Compound  Space group  Case  Theory  Remark  Result  measured
4H-SZn  -  Hg_{Zn} (site 2 of 2), site fraction 1/16  r²SCAN0  -  computed largest spacing between adjacent energy levels near the Fermi level 4.048 eV; computed HOMO-LUMO energy gap ΔEHL 4.048 eV  undoped SZn (4H, P63mc): band gap = 3.85 eV
orthorhombic HgMg3Se2Te2  Cmm2, orthorhombic  -  PBEsol  doubtful  total (electronic + ionic) dielectric constant 10.9  -
tetragonal Al2CoIr2NiZr2  P-4m2, tetragonal  Ag_{Ni}, site fraction 1/4  optB88-vdW  doubtful  total spin moment ms of the cell 4.563 Bohr magnetons  -
B19 PdTi (1 0 0) surface  -  6.8-Å-thick slab  PBEsol  -  mean nearest-neighbor separation 2.652 Å; distance between the top and bottom atomic planes of the slab 4.535 Å; shortest nearest-neighbor distance 2.619 Å  -
monoclinic BrILi2  Cm, monoclinic  -  HSE06  -  computed energy band gap 5.27 eV  -
orthorhombic Ir2NbW  Pmmm, orthorhombic  -  MS1  -  N(E) within ~0.4 eV of EF 0.687 states/eV per atom  -
monoclinic In2N4ScY  P2/m, monoclinic  neutral V_{In} (site 1 of 2), 32-atom supercell, referenced to the pure elements  r²SCAN+D3(BJ)  doubtful: it includes the strain energy of another functional's geometry  energy of formation 6.04 eV  -
tetragonal IrO2 (1 0 1) surface  P4_2/mnm, tetragonal  5.2-Å-thick slab  r2SCAN  -  WF 5.35 eV  -
monoclinic Ag2AuPt (0 1 0) surface  C2/m, monoclinic  7.1-Å-thick slab  HSE06  doubtful  N(E) within ~0.2 eV of EF 0.299 states/eV per atom  -
trigonal MoNb3V8  P3m1, trigonal  Ta_{Nb} (next to 4 Nb and 12 V), site fraction 1/9  PBEsol  -  N(E) within ~0.4 eV of EF 0.875 states/eV per atom  -
Pd8Al2Sb  C2/m  -  PET-MAD-S 1.6 (machine-learned potential)  -  volume per atom 15.3 Å^3/atom  -
tetragonal GaHfRh2  P4/mmm, tetragonal  neutral N_{i}, 32-atom supercell  r2SCAN  -  displacement d_max of the most displaced host atom 0.364 Å  -
tetragonal Al3Co2Ni (1 1 0) surface  P4/mmm, tetragonal  8.0-Å-thick slab  HSE06  doubtful: it includes the strain energy of another functional's geometry  γ_surf 2.11 J/m^2  -
alpha-N4Si3  -  -  HISS  -  computed largest spacing between adjacent energy levels near the Fermi level 6.946 eV; computed HOMO-LUMO energy gap ΔEHL 6.946 eV  optical gap = 5.6 eV (powder, diffuse reflectance edge)
orthorhombic CdS2Zn (0 1 0) surface  Pmc2_1, orthorhombic  20.6-Å-thick slab  r2SCAN  -  γ_surf 0.47 J/m^2  -
tetragonal MoO4Zr (1 1 0) surface  I4_1/amd, tetragonal  8.8-Å-thick slab  r2SCAN  -  γ_surf 1.64 J/m^2  -